Simulation summary

When CuAu-ordered Ga₂AsSb is calculated with vdW-DF-cx, the V/N is 26.5 Å³/atom.
When orthorhombic MoGeSi (Cmcm) ((010)-plane biaxial strain: +2%, cell clamped out of plane) is calculated with r2SCAN+rVV10 (remark: doubtful), the density of states N(E) averaged over approximately EF ± 0.2 eV is 0.095 states/eV per atom.
We ran revPBE on rhombohedral alumina (R3m) (remark: doubtful: it includes the strain energy of another functional's geometry) and found that its formation energy from the elements is -2.75 eV/atom. Experiment gives Al2O3 (α, R-3c) a formation enthalpy of -1675.7 kJ/mol, or -3.4735 eV/atom.
When rhombohedral Mg₄SnSe₄Te (R3m) is calculated with PBE, the directionally averaged hole effective mass (harmonic mean) is 0.597 m₀.
When CdI2-type platinum diselenide (at 2 GPa) is calculated with PBE+D3(BJ), the a is 3.759 angstrom, the cell length c is 4.704 angstrom, the ρ is 10.19 g cm⁻³, the average distance from each atom to its closest neighbor is 2.518 angstrom, the minimum first-shell coordination distance d_min of Pt is 2.518 angstrom and the maximum distance from Pt to its first-shell neighbors is 2.518 angstrom. Experimentally, PtSe2 (1T, P-3m1) at ambient pressure has a = 3.728, c = 5.081 Å. Experimentally, PtSe2 (P-3m1) at ambient pressure has a density of 9.53 g/cm³.
We ran PET-OMat-S (machine-learned potential) on orthorhombic Pb₂SSe (Pmm2) and found that its lowest zone-center optical phonon frequency (negative if imaginary) is -38.32 cm-1.
When trigonal InGaP₂ (P3m1) ((0001) in-plane biaxial strain of +2.4%) is calculated with r2SCAN, the lowest zone-center optical phonon frequency (negative if imaginary) is 67.36 cm-1.
We ran r2SCAN+D3(BJ) on wurtzite aluminum nitride (-0.8% uniaxial strain parallel to [112̄0]) and found that its directionally averaged hole effective mass (harmonic mean) is 0.684 m₀.
When monoclinic Bi₃SbTe₆ (Pm) ((001) in-plane biaxial strain of +1.5%) is calculated with GFN1-xTB (tight binding), the E_strained − E_unstrained is 2.497 meV atom⁻¹ and the average in-plane normal stress (+ tensile, − compressive) is 0.875 GPa.
When monoclinic Mg₂Zn₃O₅ (Cm) ((001)-plane biaxial strain: +2.4%, cell clamped out of plane) is calculated with MACE-MPA-0 (machine-learned potential), the E_strained − E_unstrained is 11.43 meV atom⁻¹ and the average in-plane normal stress (+ tensile, − compressive) is 5.816 GPa.
We ran PBE on cubic Ti₃Sn (Pm3̄m) (+1.5% [001] uniaxial strain, lateral dimensions fixed) and found that its density of states N(E) averaged over approximately EF ± 0.2 eV is 1.446 states/eV per atom, its average Fermi velocity is 1.800 10⁵ m/s, its E_strained − E_unstrained is 1.216 meV atom⁻¹ and its uniaxial stress (+ tensile, − compressive) is 1.874 GPa.
We ran PBE on GaO (R3m) and found that its ρ is 4.967 g cm⁻³, its average distance from each atom to its closest neighbor is 2.103 angstrom, its a is 3.433 angstrom, its cell length c is 8.425 angstrom and its ⟨dNN⟩ (Ga site, 4-fold coordination) is 2.103 angstrom.